C16H6N4O4 (P21): calculated and measured properties

Volume
- calculated, r²SCAN+D3(BJ): 10.54 Å³/atom
- calculated, PET-OMAD-S+D3(BJ) (machine-learned potential): 10.39 Å³/atom
- calculated, r²SCAN+rVV10: 10.4 Å³/atom
- calculated, HSE06+D3(BJ): 10.89 Å³/atom
- calculated, rVV10: 10.56 Å³/atom
- experiment: 10.83 Å³/atom (100 K, diffraction)